Computed values

Crystal & Symmetry & System & Method & Calculated minimum vertical band gap [eV] & experiment \\
\hline
orthorhombic tridymite (silica) & C222$_{1}$, orthorhombic & - & DFT (LDA) & 5.508 & SiO2 (P42/mnm): optical gap 8.75 eV (single crystal, 290 K, optical absorption threshold) \\
BaZrF6 & Cmme & - & r2SCAN+D3(BJ) & 7.215 & - \\
tetragonal zinc indium selenide (ZnIn$_{2}$Se$_{4}$) & P$\bar{4}$2m, tetragonal & - & TASK & 2.113 & ZnIn2Se4 (phase not stated): smallest direct gap 2.0 eV \\
trigonal KTlHfF$_{6}$ & P312, trigonal & - & SCAN & 5.388 & - \\
delafossite LaCuO$_{2}$ & - & - & WC & 2.445 & - \\
OF2 & I41/amd & at 1 GPa & DD-r2SCANH & 11.61 & - \\
tetragonal potassium orthovanadate (K$_{3}$VO$_{4}$) & I$\bar{4}$2m, tetragonal & (001)-plane biaxial strain: +1% & DFT-PBEsol & 3.770 & - \\
cubic indium phosphide & F$\bar{4}$3m, cubic & shear strain of +3.6% between the [110] and [001] directions & DFT (LDA) & 0.375 & unstrained InP (zincblende, F-43m): band gap 1.34 eV (300 K, direct) \\